First-principles data

Nb1 O4 Sc1 [Pc, no. 7]; SevenNet-l3i5 (machine-learned potential); G_H 49.48 GPa; Young's modulus (Voigt–Reuss–Hill average) 129.1 GPa; maximum zone-centre phonon frequency ω_max of the modelled cell 760.0 cm⁻¹
Br4 Cd2 F2 Zn1 [I4/mmm, no. 139]; PET-MAD-S 1.6 (machine-learned potential); G_H 9.71 GPa; Young's modulus (Voigt–Reuss–Hill average) 26.46 GPa; elastic constant C11 47.11 GPa; elastic constant C12 23.17 GPa; elastic constant C13 13.29 GPa; elastic constant C33 104.2 GPa
ordered AlP0.5As0.5 [R3m, no. 160]; MACE-MPA-0 (machine-learned potential); G_H 39.02 GPa; Young's modulus (Voigt–Reuss–Hill average) 102.4 GPa; elastic constant C11 152.0 GPa; elastic constant C12 64.47 GPa; elastic constant C13 55.79 GPa; elastic constant C33 162.3 GPa
As2 In3 P1 [Imm2, no. 44]; GFN1-xTB (tight binding); G_H 17.28 GPa; Young's modulus (Voigt–Reuss–Hill average) 47.12 GPa; maximum zone-centre phonon frequency ω_max of the modelled cell 326.2 cm⁻¹; polycrystalline Poisson's ratio ν (Hill average) 0.363; H_V (empirical estimate) 2.610 GPa; longitudinal acoustic velocity (polycrystalline average) 3.904 km s⁻¹
ordered AlAs0.875Sb0.125 [C2, no. 5]; GFN1-xTB (tight binding); G_H 26.42 GPa; Young's modulus (Voigt–Reuss–Hill average) 70.13 GPa; polycrystalline Poisson's ratio ν (Hill average) 0.327; H_V (empirical estimate) 3.990 GPa
B4 Fe4 Ni1 Pd1 Pt2 [Amm2, no. 38]; PET-OMat-S (machine-learned potential); G_H 57.07 GPa; Young's modulus (Voigt–Reuss–Hill average) 156.3 GPa; maximum zone-centre phonon frequency ω_max of the modelled cell 569.2 cm⁻¹
ordered Sr0.5Ca0.5F2 [P4/mmm, no. 123]; PBE+D3(BJ); G_H 34.33 GPa; Young's modulus (Voigt–Reuss–Hill average) 89.01 GPa; elastic constant C11 118.2 GPa; elastic constant C12 55.76 GPa; elastic constant C13 42.25 GPa; elastic constant C33 138.8 GPa
3R-AgInO2; DFT (PBE); G_H 31.09 GPa; Young's modulus (Voigt–Reuss–Hill average) 85.13 GPa; elastic constant C11 156.0 GPa; elastic constant C12 63.95 GPa; elastic constant C13 73.69 GPa; elastic constant C33 277.4 GPa
Ge3 Mn8 Ru4 Si1 [P-43m, no. 215]; SevenNet-l3i5 (machine-learned potential); G_H 37.60 GPa; Young's modulus (Voigt–Reuss–Hill average) 106.6 GPa; maximum zone-centre phonon frequency ω_max of the modelled cell 324.2 cm⁻¹; excess enthalpy over a mechanical mixture of F-43m Mn2RuSi and F-43m Mn2RuGe 4.494 meV/atom; polycrystalline Poisson's ratio ν (Hill average) 0.417; longitudinal acoustic velocity (polycrystalline average) 5.458 km s⁻¹
As2 In5 P2 Sb1 [I-4m2, no. 119]; DFT (PBEsol) (remark: doubtful); G_H 25.75 GPa; Young's modulus (Voigt–Reuss–Hill average) 67.02 GPa; elastic constant C11 94.72 GPa; elastic constant C12 29.83 GPa; elastic constant C13 44.28 GPa; elastic constant C33 79.88 GPa
rock-salt SnTe; PET-MAD-S 1.6 (machine-learned potential); G_H 20.17 GPa; Young's modulus (Voigt–Reuss–Hill average) 51.35 GPa; elastic constant C11 100.4 GPa; elastic constant C12 6.26 GPa; elastic constant C44 10.50 GPa; polycrystalline Poisson's ratio ν (Hill average) 0.273; vs experiment: shear modulus 20.8 GPa (isotropic average of measured elastic constants), Young's modulus 51.2 GPa (ultrasonic pulse echo), C11 109.3 GPa (298 K), C12 2.1 GPa (cubic, 293 K), C44 9.69 GPa (298 K), Poisson's ratio 0.267 (isotropic average of measured elastic constants)
Ge4 Pb1 Si2 Sn1 [I-4, no. 82]; GFN1-xTB (tight binding); G_H 29.69 GPa; Young's modulus (Voigt–Reuss–Hill average) 77.93 GPa; maximum zone-centre phonon frequency ω_max of the modelled cell 335.4 cm⁻¹; polycrystalline Poisson's ratio ν (Hill average) 0.312; longitudinal acoustic velocity (polycrystalline average) 4.508 km s⁻¹; transverse sound velocity v_t of the polycrystalline aggregate 2.355 km s⁻¹
Al1 As3 Ga5 N1 P2 [Pm, no. 6]; PET-MAD-S 1.6 (machine-learned potential); G_H 46.07 GPa; Young's modulus (Voigt–Reuss–Hill average) 115.7 GPa; maximum zone-centre phonon frequency ω_max of the modelled cell 527.7 cm⁻¹; excess enthalpy over a mechanical mixture of Pm Ga5AlP3As3 and Pm Ga5AlN3As3 48.45 meV/atom; polycrystalline Poisson's ratio ν (Hill average) 0.255; H_V (empirical estimate) 6.957 GPa
Al1 B1 Ga2 P4 [P-42m, no. 111]; DFT (PBE); G_H 62.51 GPa; Young's modulus (Voigt–Reuss–Hill average) 153.0 GPa; excess enthalpy over a mechanical mixture of P-43m AlGa3P4 and P-43m AlB3P4 61.90 meV/atom
Ti4NbN5 [Immm]; PET-OMat-S (machine-learned potential); G_H 145.3 GPa; Young's modulus (Voigt–Reuss–Hill average) 371.1 GPa; polycrystalline Poisson's ratio ν (Hill average) 0.277; longitudinal acoustic velocity (polycrystalline average) 8.908 km s⁻¹; transverse sound velocity v_t of the polycrystalline aggregate 4.949 km s⁻¹; Debye temperature Θ_D from the average sound velocity 763.7 K
As2 Cd1 [I4122, no. 98]; PET-OMat-S+D3(BJ) (machine-learned potential); G_H 17.47 GPa; Young's modulus (Voigt–Reuss–Hill average) 45.87 GPa; elastic constant C11 43.34 GPa; elastic constant C12 34.30 GPa; elastic constant C13 36.34 GPa; elastic constant C33 86.63 GPa